Q: What does MACE-MPA-0 (machine-learned potential) give for Al2Ga2Ca (Imm2) (remark: without LO-TO splitting)?
A: The highest optical phonon frequency at Γ is 324 cm^-1.

Task: estimate the r²SCAN result for hcp Cu (remark: without LO-TO splitting).
Answer: highest optical phonon frequency at Γ 254 cm^-1

Q: What does GGA-PBEsol give for NbRbS3 (Amm2) (remark: without LO-TO splitting)?
A: The highest optical phonon frequency at Γ is 411 cm^-1.

Q: What does GGA-PBE give for chlorargyrite (AgCl) (+3% biaxial strain in the (110) plane) (remark: without LO-TO splitting)?
A: The highest optical phonon frequency at Γ is 108 cm^-1.
Experiment gives unstrained AgCl (Fm-3m) a highest zone-centre phonon of 105 cm⁻¹ (290 K, far-infrared reflection).

Q: What does DFT-LDA give for BiAuPI (R3m) (remark: without LO-TO splitting)?
A: The highest optical phonon frequency at Γ is 234 cm^-1.

Q: What does SevenNet-0 (machine-learned potential) give for Ni6LiP4 (P-6m2) (remark: without LO-TO splitting)?
A: The highest optical phonon frequency at Γ is 367 cm^-1.

Task: estimate the GGA-PBE result for NbP (I41md) (remark: without LO-TO splitting).
Answer: highest optical phonon frequency at Γ 381 cm^-1
In the lab, it shows a highest zone-centre phonon of 391 cm⁻¹ (single crystal, Raman at room temperature).

Task: estimate the Stillinger-Weber (force field) result for a sheet of WS2 (-1.5% biaxial strain in its plane) (remark: without LO-TO splitting).
Answer: highest optical phonon frequency at Γ 486 cm^-1

Task: estimate the CHGNet 0.3.0 (machine-learned potential) result for SnSr2O4 (I4/mmm) (on the lattice of Sr2TiO4) (remark: without LO-TO splitting).
Answer: highest optical phonon frequency at Γ 824 cm^-1

Task: estimate the GGA-PBEsol result for ordered Ta0.5Nb0.5C (Pmm2) (on the lattice of TaNbN2) (remark: without LO-TO splitting).
Answer: highest optical phonon frequency at Γ 630 cm^-1

Task: estimate the GGA-PBE result for Ti2SiGe (C2/m) (-1% biaxial strain in the (001) plane) (remark: without LO-TO splitting).
Answer: highest optical phonon frequency at Γ 344 cm^-1

Q: What does PET-OMat-S (machine-learned potential) give for wurtzite Si0.5Ge0.5 (P63mc) (-2.4% biaxial strain in the (0001) plane, other dimensions held) (remark: without LO-TO splitting)?
A: The highest optical phonon frequency at Γ is 417 cm^-1.
Experiment gives Si0.5Ge0.5 (diamond-type random alloy, Fd-3m) a highest zone-centre phonon of 490 cm⁻¹ (film, 300 K, Raman scattering).